CaNpO4 [C2/m] was studied in DFT (r2SCAN), where its energy above the convex hull equals 21 meV per atom, its cohesive energy Ec equals 6.20 eV per atom, its ρ_calc equals 7.42 g cm⁻³ and its SOC-corrected formation energy equals -3.270 eV per atom.
Within DFT (r2SCAN), Hf2FePd9 [No. 123] is found to have a NN Fe–Pd separation of 2.75 Å, a nearest-neighbour Pd–Pd distance of 2.75 Å and a NN Hf–Pd separation of 2.77 Å.
Within DFT (r2SCAN), Tb2Au2Sn [No. 127] is found to have a N(EF) including spin-orbit coupling of 0.38 per eV per atom.
Within r2SCAN+rVV10, Cs4TlCa3Br12 [No. 229] is found to have an average Bader volume of Cs of 42.3 Å³, an average Bader volume of Tl of 22.6 Å³, an average Bader volume of Ca of 13.2 Å³ and an average Bader volume of Br of 41.9 Å³.
C15H17AgN2O2S [No. 2] was studied in r2SCAN+rVV10, where its hole effective mass mh* at 4° from [100] equals 2.2 m0, its hole effective mass mh* at 9° from [001] equals 13 m0 and its mh* (2° from b*) equals 31 m0.
Cs3ZnF6 [No. 12] was studied in hybrid DFT (HSE06), where its theoretical energy band gap equals 0.4 eV.
Within DFT (r2SCAN), MgRu5Al6 [Immm] is found to have a maximum ρλ over the transport axes of 29.4 ×10⁻¹⁶ Ω m².
Within DFT (r2SCAN), Na3OsO4(OH)2 [No. 11] is found to have an electron DOS mass mde of 11 m0, a conduction band effective density of states Nc at room temperature of 9e+20 per cm³, a gap to the next-higher conduction band in the same spin channel of 0.00 eV, a hole effective mass of 29 m0, a valence band DOS mass of 18 m0 and an effective density of states at the valence band edge at room temperature of 2e+21 per cm³.
Y3Cu2 [No. 65] was studied in DFT (r2SCAN), where its real part of the relative permittivity at 633 nm equals -5.4 and its imaginary permittivity ε″ at 633 nm equals 13.
Within DFT (r2SCAN), La2Ir4CuGa3 [No. 115] is found to have a zz component of the La electric-field-gradient tensor in its principal axis system of 0.95 ×10²¹ V/m², a (Vxx − Vyy)/Vzz at the La site of 0.77, a magnitude of the La quadrupole coupling constant of 4.75 MHz, a highest pure quadrupole resonance frequency of lanthanum of 0.953 MHz, a zz component of the Cu electric-field-gradient tensor in its principal axis system of -1.84 ×10²¹ V/m² and a (Vxx − Vyy)/Vzz at the Cu site of 0.00.
HfMnRh4Zn2 [P4/mmm] was studied in DFT (r2SCAN), where its N(EF) including spin-orbit coupling equals 0.46 per eV per atom and its spin-orbit-corrected cohesive energy E_coh equals 4.85 eV per atom.
Within DFT (r2SCAN), ZrPdAl5 [No. 123] is found to have a number of electrons in occupied 4d states per Zr atom of 3.5, an occupied Zr 4d band centre relative to EF of -2.80 eV, a number of electrons in occupied 4d states per Pd atom of 9.3, an occupied Pd 4d band centre relative to EF of -5.18 eV, a number of electrons in occupied 3p states per Al atom of 2.1 and an occupied Al 3p band centre relative to EF of -4.03 eV.
Sr4ScV3O12 [No. 139] was studied in r2SCAN+U, where its K0 equals 177 GPa.
V2Sb(PO4)3 [No. 15] was studied in hybrid DFT (HSE06), where its magnitude of the largest V magnetic moment within atomic spheres equals 1.51 μ_B.
Within r2SCAN+U, ZnVP2O7 [No. 2] is found to have a NN P–O separation of 1.48 Å, a NN Zn–O separation of 1.99 Å and a NN V–O separation of 2.08 Å.
TiCoNiPt [No. 47] was studied in DFT (r2SCAN), where its average Bader volume of Ti equals 8.8 Å³, its average Bader volume of Co equals 11.8 Å³, its average Bader volume of Ni equals 11.8 Å³ and its average Bader volume of Pt equals 18.5 Å³.
β-mercury sulfide was studied in hybrid DFT (HSE06), where its theoretical minimum direct band gap equals 0.39 eV, its theoretical band gap in the presence of spin-orbit coupling equals 0.34 eV and its theoretical direct gap Eg,dir with spin-orbit coupling included equals 0.34 eV. Measurements on HgS (F-43m) find an optical gap of 0.54 eV (film, absorption edge from transmission and reflection).
Pt6Ge2Si [No. 189] was studied in DFT (r2SCAN), where its average partial charge on platinum by Bader partitioning equals -0.47 e, its average partial charge on germanium by Bader partitioning equals 0.74 e and its average partial charge on silicon by Bader partitioning equals 1.35 e.
Within DFT (r2SCAN), SrCu4Sn [No. 216] is found to have a zz component of the Sr electric-field-gradient tensor in its principal axis system of 0.00 ×10²¹ V/m², a zz component of the Cu electric-field-gradient tensor in its principal axis system of -5.11 ×10²¹ V/m², a (Vxx − Vyy)/Vzz at the Cu site of 0.00, a magnitude of the Cu quadrupole coupling constant of 27.2 MHz, a highest pure quadrupole resonance frequency of copper of 13.6 MHz and a zz component of the Sn electric-field-gradient tensor in its principal axis system of 0.00 ×10²¹ V/m².
Within r2SCAN+rVV10, RbTlSrCl6 [No. 163] is found to have a zz component of the Sr electric-field-gradient tensor in its principal axis system of 2.49 ×10²¹ V/m², a (Vxx − Vyy)/Vzz at the Sr site of 0.00, a magnitude of the Sr quadrupole coupling constant of 18.4 MHz, a highest pure quadrupole resonance frequency of strontium of 3.06 MHz, a zz component of the Cl electric-field-gradient tensor in its principal axis system of 12.6 ×10²¹ V/m² and a (Vxx − Vyy)/Vzz at the Cl site of 0.27.
Within DFT (r2SCAN), Pt2AgAu [No. 99] is found to have a lightness in the CIE L*a*b* color space of 84, an a* of 0.00, a yellowness (b*) of 4 and a C*ab of 4.
Within DFT (r2SCAN), Sr2Nb5O9 [P4/mmm] is found to have an ε2 at 3 eV excluding the intraband (Drude) term of 5.6 and an ε2 at 5 eV excluding the intraband (Drude) term of 4.2.
KLi2As [Pmmn] was studied in DFT (r2SCAN), where its G-modulus equals 14.2 GPa, its E equals 35.0 GPa, its Poisson ratio (ν) equals 0.23, its ρ_calc equals 2.28 g cm⁻³, its hydrostatic bulk modulus equals 21.1 GPa and its universal anisotropy index A^U equals 2.6.
Within r2SCAN+rVV10, C8H9BrOS [No. 2] is found to have a stiffness coefficient c44 of 9.7 GPa, a stiffness coefficient c55 of 8.0 GPa, a stiffness coefficient c66 of 5.0 GPa, a stiffness coefficient c14 of -0.9 GPa, a stiffness coefficient c15 of -0.2 GPa and a stiffness coefficient c16 of -0.4 GPa.